{"formula": "Al1 N1", "case": "two-dimensional structure, uniaxial ε = -0.8% along the shortest lattice translation", "xc": "PET-OMAD-S (machine-learned potential)", "energy relative to the unstrained cell [meV/atom]": 0.945, "uniaxial stress, positive in tension [N/m]": -0.869}
{"formula": "ordered Sn0.25Si0.75O2", "sg": "C2", "case": "ε_[001] = +0.5%, uniaxial", "xc": "DFT (LDA)", "volume [Å³/atom]": 14.4}
{"formula": "Mo1 S1 Se1", "sg": "P6_3mc", "xc": "GW (G₀W₀@PBE)", "remark": "doubtful", "calculated smallest direct gap [eV]": 2.095}
{"formula": "Cd3 Ta1", "sg": "Pm-3m", "xc": "DFT-PBE", "lowest optical phonon at the zone centre (negative if imaginary) [cm⁻¹]": 103.3}
{"formula": "Cr3 Hf2 N6 Zr1", "sg": "Amm2", "case": "strained +1.5% in shear between [010] and [100]", "xc": "DFT-PBEsol", "mean distance to the nearest neighbour [Å]": 2.080, "shortest distance from Cr to its first shell of neighbours [Å]": 1.972, "longest distance from Cr to its first shell of neighbours [Å]": 2.221}
{"formula": "BaTaAu4Al4", "sg": "P4mm", "xc": "DFT-PBE", "density [g/cm³]": 9.962, "mean distance to the nearest neighbour [Å]": 2.665, "lattice constant a [Å]": 4.326, "lattice constant c [Å]": 10.81, "mean distance from the Ta site to its 16 nearest neighbours [Å]": 3.277}
{"formula": "Mn1 Se1", "sg": "R-3m", "xc": "DFT-HSE06", "largest spin moment on one atom [μB]": 4.456}
{"formula": "Hf1 Pt1 S4", "sg": "P2/m", "case": "ε_[001] = -1.5%, uniaxial", "xc": "DFT (LDA)", "calculated band gap [eV]": 0.49}
{"formula": "N4 Nb1 Ta2 Ti1", "sg": "R3m", "case": "external pressure of 6 GPa", "xc": "DFT-PBE", "volume [Å³/atom]": 10.3}
{"formula": "Cd3 Mn1 O4", "sg": "Pm-3m", "xc": "DFT-PBEsol", "density of states within about 0.4 eV of the Fermi level [states/eV per atom]": 0.072, "largest spin moment on one atom [μB]": 4.396}
{"formula": "rutile SnO2", "sg": "P42/mnm", "case": "+3.6% shear strain between [100] and [001]", "xc": "DFT-PBE", "calculated band gap [eV]": 0.95, "experiment": "unstrained SnO2 (rutile, P42/mnm): band gap 3.7 eV (0 K)"}
{"formula": "N1 Na1 Sn1", "sg": "P6_3mc", "case": "ε_[0001] = -1%, uniaxial", "xc": "PET-MAD-S 1.6 (machine-learned potential)", "volume [Å³/atom]": 17.5, "experiment": "unstrained N1 Na1 Sn1 (P63mc): volume 17.44 Å³/atom (220 K, diffraction)"}
{"formula": "As2 K2 Pb1 Zn1", "sg": "P-6m2", "xc": "DFT-r2SCAN", "calculated band gap [eV]": 0.00}
{"formula": "Hf1 O6 Pb2 Ti1", "sg": "I4mm", "case": "ε_biax = +2% in the (100) plane, all other strains zero", "xc": "RPBE", "remark": "doubtful", "electron effective mass [m_e]": 0.69}
{"formula": "Hf1 O4 Si1", "sg": "F-43m", "case": "ε_biax = +2% in the (001) plane, all other strains zero", "xc": "DFT-PBE", "mean distance to the nearest neighbour [Å]": 1.706, "shortest distance from Hf to its first shell of neighbours [Å]": 1.963, "longest distance from Hf to its first shell of neighbours [Å]": 1.963}
{"formula": "Ca2 H1 P1", "sg": "P3m1", "xc": "vdW-DF-cx", "volume [Å³/atom]": 24.1}
{"formula": "Co2 Ni1 O7 P1", "sg": "Cm", "xc": "DFT-r2SCAN", "magnetic moment [μB/atom]": 0.00}
{"formula": "ordered Mg0.5Zn0.5Se", "sg": "P3m1", "xc": "vdW-DF-cx", "hole mass (harmonic mean over directions) [m_e]": 0.366, "shear modulus (Hill average) [GPa]": 16.94, "Young's modulus (Hill average) [GPa]": 45.78, "elastic constant C11 [GPa]": 76.80, "elastic constant C12 [GPa]": 40.35}
{"formula": "HfSi2N4", "sg": "Cc", "xc": "DFT-PBE", "formation energy [eV/atom]": -1.13}
{"formula": "Pt1 S4 Zr1", "case": "two-dimensional structure, uniaxial ε = -0.8% along the shortest lattice translation", "xc": "DFT-PBEsol", "calculated smallest direct gap [eV]": 1.014}
{"formula": "Ge2 S5 Si1 Sn1", "sg": "Cm", "xc": "HSE06@PBE", "calculated smallest direct gap [eV]": 1.704}
{"formula": "Cd3 Se2 Te4 Zn3", "sg": "P3m1", "case": "ε_[1-100] = +2%, uniaxial", "xc": "DFT-PBE", "mean transverse strain [%]": -0.587}
{"formula": "Ca1 O2 Se1 Sn1", "sg": "Amm2", "case": "external pressure of 10 GPa", "xc": "GLLB-SC", "calculated band gap [eV]": 1.74}
{"formula": "Sn4S5Se3", "sg": "Cm", "case": "on the lattice of Mo4S5Se3", "xc": "DFT-PBE", "calculated band gap [eV]": 0.00, "experiment": "unstrained SnS1.25Se0.75 (alloy, P-3m1): optical gap 1.71 eV (300 K, piezoreflectance)"}
{"formula": "Ni1 Pd1", "sg": "Pmmn", "case": "collinear AFM, moments changing sign from one (010) plane to the next", "xc": "DFT-r2SCAN", "calculated band gap [eV]": 0.00}
{"formula": "ordered Ge0.25Si0.75", "sg": "P-4m2", "xc": "DFT (LDA)", "lowest optical phonon at the zone centre (negative if imaginary) [cm⁻¹]": 119.0}
{"formula": "Bi1 Cu1 I6 K2", "sg": "Fm-3m", "xc": "DFT-HSE06", "calculated band gap [eV]": 1.09}
{"formula": "Cu2 Hf1 O6 W1", "sg": "R-3", "xc": "PET-MAD-S 1.6 (machine-learned potential)", "remark": "without LO-TO splitting", "highest zone-center phonon [cm-1]": 807}
{"formula": "Zr3CN", "sg": "R-3", "case": "+1.6% uniaxial strain along [0001], other dimensions held", "xc": "DFT-r2SCAN", "density of states within about 0.2 eV of the Fermi level [states/eV per atom]": 0.684, "energy relative to the unstrained cell [meV/atom]": 4.047, "uniaxial stress, positive in tension [GPa]": 5.445}
{"formula": "Ni2GeSi", "sg": "P21/m", "case": "-1% biaxial strain in the (001) plane", "xc": "DFT-PBEsol", "calculated band gap [eV]": 0.00}
{"formula": "ScSn2BiO6", "sg": "Amm2", "xc": "DFT-r2SCAN", "density [g/cm³]": 6.540, "mean distance to the nearest neighbour [Å]": 2.074, "lattice constant a [Å]": 8.261, "lattice constant b [Å]": 5.986, "lattice constant c [Å]": 6.032, "mean distance from the Sn site to its 3 nearest neighbours [Å]": 2.226}
{"formula": "Ba1 O6 Sr1 Zr2", "sg": "Pmm2", "case": "ε_[001] = +2.4%, uniaxial", "xc": "DFT (LDA)", "lattice constant a [Å]": 4.100, "lattice constant b [Å]": 8.193, "lattice constant c [Å]": 4.245, "density [g/cm³]": 5.863, "mean distance to the nearest neighbour [Å]": 2.178, "shortest distance from Zr to its first shell of neighbours [Å]": 2.025}